First-principles data

PrClF2 in P21/m; r2SCAN+rVV10; average volume per atom 17.8 Å³ per atom
CGa$_{2}$NiW$_{3}$ in Fd-3m, #227; DFT-r2SCAN; average volume per atom 12.7 Å³ per atom
AgSCN (silver rhodanide) in C2/c, #15; DFT-r2SCAN; average volume per atom 17.9 Å³ per atom [measured: volume = 18.00 Å³/atom (293 K, diffraction)]
MoO$_{12}$ReSr$_{2}$TcTl in P2/c, #13; DFT-r2SCAN; average volume per atom 15.7 Å³ per atom
HgTe in P3221; optB86b-vdW; average volume per atom 31.0 Å³ per atom [measured: HgTe (F-43m): volume = 34.01 Å³/atom (diffraction)]
InN$_{12}$Si$_{6}$Ta$_{3}$ in P-62m, #189; r2SCAN+rVV10; average volume per atom 12.4 Å³ per atom
CuHf$_{3}$InPt$_{3}$Sn$_{2}$ in Imm2, #44; DFT-r2SCAN; average volume per atom 19.6 Å³ per atom
CuGaHg$_{2}$S$_{4}$ in I-42m, #121; DFT-r2SCAN; average volume per atom 22.1 Å³ per atom
RhSn11Ge3SbO32 in Fmm2; DFT-r2SCAN; average volume per atom 11.4 Å³ per atom
CsN$_{4}$O$_{2}$Pa$_{3}$ in P2$_{1}$/c, #14; r2SCAN+rVV10; average volume per atom 15.9 Å³ per atom
Be2TiN2 in P-3m1; DFT-r2SCAN; average volume per atom 7.6 Å³ per atom
PtTl$_{2}$ in I4/mcm, #140; r2SCAN+rVV10; average volume per atom 22.0 Å³ per atom [measured: volume = 21.58 Å³/atom (diffraction)]